NaSbTe₂ (#166)
functional: DFT-PBE
volume: 32.9 Å³/atom

Bi₂STe₂, sheet
functional: DFT-PBEsol
mean electron mass: 0.10 m_e

Mg₂O₆SiZr (#146)
functional: DFT-PBE
computed band gap: 4.69 eV

ordered Sc₀.₅In₀.₅N (#156)
functional: DFT-PBE
energy of formation: -0.78 eV/atom

NaCrSe₂ (sodium chromium selenide) (#166)
functional: PET-OMat-S (machine-learned potential)
remark: without LO-TO splitting
top optical phonon: 256 cm-1

ordered Y₃Sc₀.₅Al₀.₅N₄ (#12), uniaxial [001] strain of -1%
functional: SevenNet-0 (machine-learned potential)
volume: 13.6 Å³/atom

intermetallic ErPt₅ (#191), uniaxial [11-20] strain of -2.4%
functional: DFT-PBEsol
density of states within about 0.2 eV of the Fermi level: 1.398 states/eV per atom
spin polarisation near the Fermi level: -52.73 %
largest spin moment on one atom: 2.541 μB
energy relative to the unstrained cell: 8.010 meV/atom
uniaxial stress, positive in tension: -6.206 GPa

SnGeO4 (Cmmm)
functional: DFT-PBEsol
computed band gap: 0.57 eV

PtCoSi (platinum cobalt silicide) (#6), lattice parameters set to PtPdSi values
functional: DFT-PBEsol
mean distance to the nearest neighbour: 2.384 Å
mean distance from the Co site to its first shell of neighbours: 2.597 Å

rock-salt CdTe (Fm-3m), -0.5% biaxial strain in the (001) plane
functional: DFT (r2SCAN)
volume: 28.0 Å³/atom
experimental value: unstrained CdTe (F-43m): volume = 34.01 Å³/atom (diffraction)

In2AlSbAs2 (I-4m2), -3% biaxial strain in the (001) plane
functional: DFT (LDA)
energy relative to the unstrained cell: 13.28 meV/atom
mean in-plane stress, positive in tension: -2.648 GPa

altaite (PbTe), under biaxial strain of -2% in the (001) plane
functional: WC
volume: 32.0 Å³/atom
experimental value: unstrained PbTe (Fm-3m): volume = 33.61 Å³/atom (298 K, diffraction)

intermetallic RuCu₃Al₈ (#5)
functional: MACE-MPA-0 (machine-learned potential)
volume: 15.1 Å³/atom

BiNiTiO5 (P-1)
functional: DFT (r2SCAN)
largest spin moment on one atom: 0.970 μB

intermetallic PdNi (#166)
functional: DFT (r2SCAN)
remark: doubtful: it includes the strain energy of another functional's geometry
energy of formation: 0.04 eV/atom

intermetallic Fe₅Co₃Pt₂ (#123), under biaxial strain of -3% in the (001) plane
functional: MS2
density of states within about 0.2 eV of the Fermi level: 0.534 states/eV per atom
spin polarisation near the Fermi level: -43.52 %
largest spin moment on one atom: 3.014 μB

Bi3SbTe6, sheet, +3.2% biaxial strain in its plane
functional: DFT (LDA)
ionization energy: 5.66 eV

intermetallic AuGa₂ (#225)
functional: DFT-PBE
energy of formation: -0.25 eV/atom

GdYNi₂P₈ (gadolinium yttrium nickel phosphide) (#139)
functional: PBE+U
largest spin moment on one atom: 7.000 μB

intermetallic Pt₃Fe (#221), lattice parameters set to Co₃Fe values
functional: PET-OMat-S (machine-learned potential)
remark: without LO-TO splitting
top optical phonon: 376 cm-1

BrCuIK (#160), under 1.5 GPa pressure
functional: DFT-PBE
remark: doubtful
hole mass (harmonic mean over directions): 0.840 m_e

Hf₄AlN₃ (hafnium aluminum nitride) (#194)
functional: PET-OMat-S (machine-learned potential)
volume: 13.8 Å³/atom

AuTlI4 (P21/c), +1.5% biaxial strain in the (001) plane
functional: hybrid DFT (HSE06)
computed smallest direct gap: 0.799 eV

ordered Sn₀.₇₅Ge₀.₂₅O₂ (#47)
functional: DFT (r2SCAN)
lattice constant a: 3.133 Å
lattice constant b: 6.596 Å
lattice constant c: 6.663 Å
density: 6.715 g/cm³
mean distance to the nearest neighbour: 1.991 Å

SnZnO2 (R-3m)
functional: rev-vdW-DF2
volume: 15.4 Å³/atom

intermetallic CoPt₂Ni (#160)
functional: PET-OMat-S (machine-learned potential)
volume: 13.6 Å³/atom

MnPS3 (C2/m)
functional: PBE0
computed band gap: 3.65 eV
experimental value: band gap = 3.0 eV (monoclinic)

La2SbF2Cl (P4mm), on the lattice of La2AsF2Cl
functional: hybrid DFT (HSE06)
computed smallest direct gap: 0.491 eV

wurtzite GaN (P63mc), +1.5% biaxial strain in the (11-20) plane
functional: PBE+D3(BJ)
energy relative to the unstrained cell: 5.580 meV/atom
mean in-plane stress, positive in tension: 5.465 GPa

hexagonal SZn
functional: GW (G0W0 from PBE)
computed band gap: 3.38 eV
experimental value: band gap = 3.91 eV (2H, 2 K, gap at Gamma)

cubic perovskite O₃PbSn (#221)
functional: TPSS
shear modulus (Hill average): 87.93 GPa
Young's modulus (Hill average): 224.0 GPa
elastic constant C11: 300.9 GPa
elastic constant C12: 96.80 GPa
elastic constant C44: 79.61 GPa

CsCl-type RbBr (Pm-3m), on the lattice of CsBr
functional: hybrid DFT (HSE06)
computed smallest direct gap: 5.019 eV
experimental value: unstrained RbBr (rock salt, Fm-3m): band gap = 7.2 eV (mostly low-temperature values)